At the r2SCAN level, Ca at the Mg position (Ca_Mg) in akimotoite (MgSiO3) (R-3) (sublattice concentration 1/8) shows a unit-cell parameter a of 4.763 Å, a c-axis lattice parameter of 13.74 Å, an average distance from the impurity site to the 6 nearest atoms of 2.224 Å and a volume change per atom of 2.678 %.
At the GAM level, tetragonal PdV2 (P4/nmm) shows a N(E) within ~0.4 eV of E_F of 1.018 states/eV per atom.
According to PBEsol, orthorhombic VTi2Si2Ge (010) (Cmmm) (thickness t = 8.6 Å) has a theoretical electronic band gap of 0.00 eV.
At the HSE06 level, a (010) film of NiCdF4 (~10 Å slab cut parallel to {110} of the tetragonal parent structure, with H occupying the outermost F sites) (remark: doubtful) shows a theoretical electronic band gap of 1.72 eV.
According to HSE06, a neutral H interstitial defect (H_i) in tetragonal Pd6CrMg (P4/mmm) (32 atoms per supercell) has a N(E) within ~0.4 eV of E_F of 0.524 states/eV per atom, a spin polarization near the Fermi level of -24.51 %, a net magnetic moment of the simulation cell (spin only) of 2.364 μB and a maximum spin magnetic moment on a single atom of 3.690 μB.
At the PET-OMat-S (machine-learned potential) level, Cr at the Ta position (Cr_Ta) in rock-salt TaC (Fm-3m) (sublattice concentration 1/16) shows a ΔE_sub of 1.85 eV.
According to PET-MAD-S 1.6 (machine-learned potential), tetragonal InAu3Sb2 (I4/mmm) has a single-crystal elastic constant C11 of 88.36 GPa, a single-crystal elastic constant C12 of 85.58 GPa, a single-crystal elastic constant C13 of 47.20 GPa, a single-crystal elastic constant C33 of 58.91 GPa and a single-crystal elastic constant C44 of -2.47 GPa.
According to HSE06, the (11-20) surface of MgAu2ZnAl (P3m1) (8.9 Å film) (remark: doubtful) has a N(E) within ~0.2 eV of E_F of 0.220 states/eV per atom.
According to r²SCAN+D3(BJ), Te at the Ta position (Te_Ta) in orthorhombic TaLaO4 (Te doping level: 12.5%) has a net magnetic moment of the simulation cell (spin only) of 1 μB and a maximum spin magnetic moment on a single atom of 0.145 μB.
According to r²SCAN+rVV10, orthorhombic CrWB (100) (Pnma) (thickness t = 8.8 Å) has a surface energy per unit area of 3.90 J/m^2.
According to PBEsol, tetragonal Al4Ir5W (110) (P4/mmm) (thickness t = 8.2 Å) has an electron work function of 5.09 eV.
At the HSE06 level, orthorhombic Cu2GeS3 (110) (Cmc2_1) (thickness t = 11.1 Å) shows a theoretical direct band gap of 2.008 eV. Measurements on bulk Cu2GeS3 (Cc) find a band gap of 1.65 eV (powder, 295 K, quantum-efficiency edge).
At the r2SCAN level, Hg substituting for Sc (site 2 of 4) in Sr3Sc4O9 (R3) (1 in 8) shows a ΔE_sub of 10.00 eV.
At the PBEsol level, Zn7S3Te4 (Imm2) shows a formation energy per atom of -0.53 eV atom⁻¹.
According to PBEsol+DMFT, cubic NiCdCs2F6 (Fm-3m) (remark: not the ground state) has a maximum long-time d-shell magnetic moment in the paramagnetic phase of 1.935 μB and an instantaneous d-shell moment (maximum over sites) of 1.952 μB.
According to HSE06, vanadium at the Ta position in orthorhombic TaTi2Si6 (C222) (sublattice concentration 1/4) has a ΔE_sub of 0.27 eV.